Calculated properties

ordered Hf0.5Zr0.5Ta0.5Nb2.5S6 (space group P1) was studied in LDA, where its me* equals 0.52 m0. Within SevenNet-0 (machine-learned potential), PdSbAs (space group Pmn21) (remark: doubtful: it relaxed to a cell whose proportions differ from the given one's by over 8%) is found to have an average volume per atom of 21.8 Å^3/atom. TaZrCrRu (space group P4mm) was studied in PBEsol, where its formation energy from the elements equals -0.24 eV per atom. Within r2SCAN, Zn2SO (space group P-4m2) (remark: doubtful: the cell and its end members may not have kept one structure) is found to have a mixing enthalpy with respect to F-43m ZnS and F-43m ZnO of 107.1 meV atom⁻¹. scheelite-type calcium molybdenum oxide (space group I41/a) was studied in r2SCAN, where its average volume per atom equals 13.0 Å^3/atom. In experiments on it, the volume is 12.99 Å³/atom (298 K, diffraction). CrNiSe2 (space group P-31m) was studied in PBEsol (remark: not the ground state), where its bulk modulus B equals 98 GPa. Within r2SCAN, SnC (space group P42/mnm) is found to have a calculated Eg of 1.24 eV. LuZr3 (space group Pmm2) was studied in rMS-RPBEl, where its average volume per atom equals 24.6 Å^3/atom. K2TaNbO6 (space group Imm2) was studied in RPA@r2SCAN, where its formation energy from the elements equals -2.79 eV per atom. Within r2SCAN+rVV10, Pb2AlNbO6 (space group P4/mmm) is found to have a reciprocal of the direction-averaged inverse hole effective mass of 0.479 m0. LuAu2GaS4 (space group I-4) was studied in r2SCAN, where its theoretical density equals 6.916 g/cm³, its average distance from each atom to its closest neighbor equals 2.376 Å, its cell length a equals 5.625 Å, its lattice constant c equals 11.64 Å and its mean distance d_avg of the 4 nearest atoms from the Au site equals 2.517 Å. Within r2SCAN, Ba4N2HI (space group R-3m) (same cell size and shape as Ba4N2HBr) is found to have a lowest Γ-point phonon frequency excluding acoustic modes (imaginary reported as negative) of 28.38 cm^-1, an orientationally averaged electronic relative permittivity εr,∞ of 5.902 and a zero-frequency electronic refractive index (directional average) of 2.429. BaIrZn3 (space group I4mm) was studied in r2SCAN-L, where its formation energy from the elements equals -0.27 eV per atom. HfPdAgSn (space group F-43m) was studied in r2SCAN, where its N(E) within ~0.2 eV of EF equals 0.335 states/eV per atom and its average electron speed at the Fermi level equals 7.240 10⁵ m/s. Within PET-MAD-S 1.6 (machine-learned potential), IrBiTe (space group Pca21) is found to have an average volume per atom of 23.7 Å^3/atom. Within r2SCAN+D3(BJ), MgZn5Te2Se4 (space group Cm) is found to have a reciprocal of the direction-averaged inverse hole effective mass of 0.393 m0. Within vdW-DF, Rb2HgSe (space group Fm-3m) (remark: without LO-TO splitting) is found to have an ω_max(Γ) of 88 cm^-1. Ti4MoCo3 (space group P4/mmm) was studied in PET-OMat-S (machine-learned potential), where its formation energy from the elements equals -0.32 eV per atom. Ra2SrCaBr8 (space group C2/m) (+3% uniaxial strain along [010]) was studied in HSE06, where its calculated Eg equals 5.05 eV. Pd2AuAl (space group P4/mmm) was studied in PET-OMAD-S (machine-learned potential), where its bulk modulus B equals 168 GPa. Within BLYP, NaHf2N3 (space group P-3m1) (+1% equibiaxial strain in (0001)) is found to have a strain-induced change in total energy of 3.260 meV atom⁻¹ and an average in-plane stress (tensile positive) of 4.335 GPa. ordered CdS0.75Te0.25 (space group Amm2) was studied in LDA, where its average volume per atom equals 26.5 Å^3/atom. Within HSE12, VMo3 (space group P4/mmm) is found to have a lowest Γ-point phonon frequency excluding acoustic modes (imaginary reported as negative) of 186.9 cm^-1. LaFe2Ga2 (space group I4/mmm) was studied in PBEsol, where its average volume per atom equals 17.3 Å^3/atom.